Calculated properties

As measured, SNF (P-421c) has a = 9.193, c = 4.299 Å (single crystal, X-ray diffraction) and a density of 2.326 g/cm³. SNF [P-421c] was studied in r²SCAN+D3(BJ), where its unit-cell edge length a equals 9.090 Å, its c equals 4.183 Å, its ρ equals 2.501 g/cm3, its avg. NN distance rNN equals 1.576 Å, its minimum first-shell distance around S equals 1.546 Å and its maximum first-shell bond length around sulfur equals 1.654 Å.
Within r2SCAN meta-GGA, Cd4STe3 [Amm2] is found to have a unit-cell edge length a of 4.518 Å, a unit-cell edge length b of 9.049 Å, a c of 12.75 Å, a ρ of 5.506 g/cm3 and an avg. NN distance rNN of 2.696 Å.
BiKSe2 [R3m] (P = 3 GPa) was studied in r2SCAN meta-GGA, where its unit-cell edge length a equals 4.160 Å, its c equals 22.96 Å, its ρ equals 5.880 g/cm3, its avg. NN distance rNN equals 2.996 Å, its minimum first-shell distance around Se equals 2.926 Å and its maximum first-shell bond length around selenium equals 3.247 Å.
Within DFT (PBEsol), LaAuAs [P3m1] is found to have a unit-cell edge length a of 4.386 Å, a c of 4.154 Å, a ρ of 9.858 g/cm3 and an avg. NN distance rNN of 2.759 Å.
Experiment gives unstrained Sn2Ru (I4/mcm) a = 6.389, c = 5.693 Å (diffraction). Within r2SCAN meta-GGA, Sn2Ru [I4/mcm] ((110) plane strained biaxially by +2%) is found to have a unit-cell edge length a of 6.398 Å, a c of 5.882 Å, a ρ of 9.343 g/cm3, an avg. NN distance rNN of 2.798 Å, a minimum first-shell distance around Sn of 2.782 Å and a maximum first-shell bond length around tin of 3.616 Å.
Within r2SCAN meta-GGA, Ga3AsSb2 [P3m1] is found to have a unit-cell edge length a of 4.233 Å, a c of 10.37 Å, a ρ of 5.445 g/cm3, an avg. NN distance rNN of 2.553 Å, a minimum first-shell distance around As of 2.458 Å and a maximum first-shell bond length around arsenic of 2.555 Å.
GaSrSb [P3m1] was studied in r2SCAN meta-GGA, where its unit-cell edge length a equals 4.439 Å, its c equals 5.207 Å, its ρ equals 5.217 g/cm3 and its avg. NN distance rNN equals 2.925 Å.
Within r2SCAN meta-GGA, InLaO3 [P63/mmc] (P = 4 GPa) is found to have a unit-cell edge length a of 3.804 Å, a c of 12.21 Å, a ρ of 6.550 g/cm3, an avg. NN distance rNN of 2.158 Å, a minimum first-shell distance around In of 2.061 Å and a maximum first-shell bond length around indium of 2.196 Å.
Within HSE06 hybrid DFT, CsBrF6 [R-3m] ((11-20) plane strained biaxially by +2.25%) is found to have a unit-cell edge length a of 5.981 Å, a c of 16.51 Å, a ρ of 3.245 g/cm3, an avg. NN distance rNN of 2.046 Å, a minimum first-shell distance around Cs of 3.340 Å and a maximum first-shell bond length around cesium of 3.444 Å.
GaIn3P3Sb [Pm] was studied in r2SCAN meta-GGA, where its unit-cell edge length a equals 7.303 Å, its unit-cell edge length b equals 4.198 Å, its c equals 7.340 Å, its ρ equals 4.921 g/cm3, its avg. NN distance rNN equals 2.511 Å and its lattice angle β of the conventional cell equals 109.5 degrees.
Within DFT (PBEsol), Al2CuNiPt2Ti2 [P-4m2] (ε_[001] = -3%, uniaxial) is found to have a unit-cell edge length a of 4.353 Å, a c of 5.873 Å, a ρ of 9.881 g/cm3, an avg. NN distance rNN of 2.616 Å, a minimum first-shell distance around Ni of 2.607 Å and a maximum first-shell bond length around nickel of 2.626 Å.
Within r2SCAN meta-GGA, TaNbPd [P4/nmm] is found to have a unit-cell edge length a of 3.289 Å, a c of 9.384 Å, a ρ of 12.44 g/cm3 and an avg. NN distance rNN of 2.746 Å.
Mg2Zn3S4Se [I-4m2] was studied in r2SCAN meta-GGA, where its unit-cell edge length a equals 3.916 Å, its c equals 27.89 Å, its ρ equals 3.509 g/cm3 and its avg. NN distance rNN equals 2.388 Å.
CoYGe [P4/nmm] was studied in r2SCAN meta-GGA, where its unit-cell edge length a equals 4.006 Å, its ρ equals 6.780 g/cm3, its avg. NN distance rNN equals 2.579 Å and its average bond length from Ge to its 4 closest atoms equals 2.423 Å.
InScS2 [R-3m] was studied in HSE06 hybrid DFT, where its unit-cell edge length a equals 3.755 Å, its c equals 22.38 Å, its ρ equals 4.082 g/cm3, its avg. NN distance rNN equals 2.737 Å, its minimum first-shell distance around S equals 2.595 Å and its maximum first-shell bond length around sulfur equals 2.595 Å.
In the lab, RuO4 (monoclinic, C2/c) at ambient pressure shows a density of 3.29 g/cm³ (relative density). Within HSE06+D3, RuO4 [C2/c] (P = 3 GPa) is found to have a unit-cell edge length a of 8.924 Å, a unit-cell edge length b of 4.238 Å, a c of 8.151 Å, a ρ of 3.982 g/cm3, an avg. NN distance rNN of 1.668 Å and a minimum first-shell distance around O of 1.667 Å.
Within r2SCAN meta-GGA, ScBaP [P4/nmm] is found to have a unit-cell edge length a of 4.265 Å, a c of 10.65 Å, a ρ of 3.656 g/cm3, an avg. NN distance rNN of 2.922 Å and an average bond length from P to its 4 closest atoms of 2.684 Å.
AuAg [R-3m] was studied in r2SCAN meta-GGA, where its unit-cell edge length a equals 2.921 Å, its c equals 14.14 Å, its ρ equals 14.53 g/cm3 and its avg. NN distance rNN equals 2.898 Å.
When SBr (Aea2) is measured, a = 13.49, b = 6.788, c = 5.245 Å (diffraction, on the paper's own axes). Within HSE06+D3, SBr [Aea2] (at 6 GPa) is found to have a unit-cell edge length a of 13.19 Å, a unit-cell edge length b of 5.851 Å, a c of 4.655 Å, a ρ of 4.139 g/cm3, an avg. NN distance rNN of 2.079 Å and a minimum first-shell distance around Br of 2.231 Å.
AlHf2N MAX phase was studied in r2SCAN meta-GGA, where its unit-cell edge length a equals 3.180 Å, its c equals 14.28 Å, its ρ equals 10.57 g/cm3 and its avg. NN distance rNN equals 2.412 Å.
PbRbSbCl6 [P312] was studied in r2SCAN meta-GGA, where its unit-cell edge length a equals 7.272 Å, its c equals 7.021 Å, its ρ equals 3.239 g/cm3, its avg. NN distance rNN equals 2.771 Å, its minimum first-shell distance around Sb equals 2.675 Å and its maximum first-shell bond length around antimony equals 2.675 Å.
AlInAsSb [Pmm2] was studied in r2SCAN meta-GGA, where its unit-cell edge length a equals 4.318 Å, its unit-cell edge length b equals 4.339 Å, its c equals 12.22 Å, its ρ equals 4.910 g/cm3, its avg. NN distance rNN equals 2.619 Å and its minimum first-shell distance around As equals 2.512 Å.
Within r2SCAN meta-GGA, AlCuCo [I4mm] is found to have a unit-cell edge length a of 2.838 Å, a c of 8.612 Å, a ρ of 7.155 g/cm3, an avg. NN distance rNN of 2.432 Å, a minimum first-shell distance around Cu of 2.484 Å and a maximum first-shell bond length around copper of 2.842 Å.
Within r2SCAN meta-GGA, CoFe7 [R-3m] is found to have a unit-cell edge length a of 4.033 Å, a c of 19.74 Å, a ρ of 8.059 g/cm3 and an avg. NN distance rNN of 2.453 Å.
Within r2SCAN meta-GGA, Ga3Al2As4Sb [Imm2] is found to have a unit-cell edge length a of 4.081 Å, a unit-cell edge length b of 4.082 Å, a c of 28.82 Å, a ρ of 4.736 g/cm3 and an avg. NN distance rNN of 2.484 Å.
In experiments on unstrained Co3Si (P63/mmc), a = 4.98, c = 4.07 Å (powder). Co3Si [P63/mmc] (ε_[0001] = +1.2%, uniaxial) was studied in r2SCAN meta-GGA, where its unit-cell edge length a equals 4.879 Å, its c equals 3.956 Å, its ρ equals 8.344 g/cm3, its avg. NN distance rNN equals 2.427 Å, its minimum first-shell distance around Co equals 2.426 Å and its maximum first-shell bond length around cobalt equals 2.445 Å.
Pd5NiHf3Mg3 [Cmm2] (P = 16 GPa) was studied in r2SCAN meta-GGA (remark: doubtful: the k-mesh, or the interpolation on it, may be too coarse), where its unit-cell edge length a equals 4.344 Å, its unit-cell edge length b equals 13.03 Å and its maximum first-shell bond length around magnesium equals 3.307 Å.
PtCaSiGe2 [I4mm] was studied in r2SCAN meta-GGA, where its unit-cell edge length a equals 4.378 Å, its c equals 9.913 Å, its ρ equals 7.140 g/cm3 and its avg. NN distance rNN equals 2.583 Å.
In the lab, SnS2 (berndtite, P-3m1) shows a density of 4.5 g/cm³ (synthetic). SnS2 [Fd-3m] was studied in r2SCAN meta-GGA, where its unit-cell edge length a equals 10.44 Å, its ρ equals 4.274 g/cm3, its avg. NN distance rNN equals 2.578 Å, its minimum first-shell distance around Sn equals 2.578 Å and its maximum first-shell bond length around tin equals 2.578 Å.
AgNaF6 [R-3m] (P = 1.5 GPa) was studied in HSE06 hybrid DFT, where its unit-cell edge length a equals 7.413 Å, its c equals 6.672 Å, its ρ equals 3.842 g/cm3 and its avg. NN distance rNN equals 1.968 Å.
Measurements on unstrained GaTe (GaS type, P63/mmc) find a = 4.06, c = 16.96 Å. Measurements on unstrained GaTe (monoclinic, C2/m) find a density of 5.44 g/cm³. Within r²SCAN+D3(BJ), hexagonal GaTe (ε_[1-100] = -2.4%, uniaxial) is found to have a unit-cell edge length a of 4.002 Å, a c of 17.08 Å, a ρ of 5.452 g/cm3, an avg. NN distance rNN of 2.533 Å, a minimum first-shell distance around Te of 2.642 Å and a maximum first-shell bond length around tellurium of 2.659 Å.
SnBrI3 [P21] (P = 3 GPa) was studied in rVV10, where its unit-cell edge length a equals 6.731 Å, its unit-cell edge length b equals 6.626 Å, its c equals 8.044 Å, its ρ equals 5.363 g/cm3, its avg. NN distance rNN equals 2.635 Å and its minimum first-shell distance around Br equals 2.512 Å.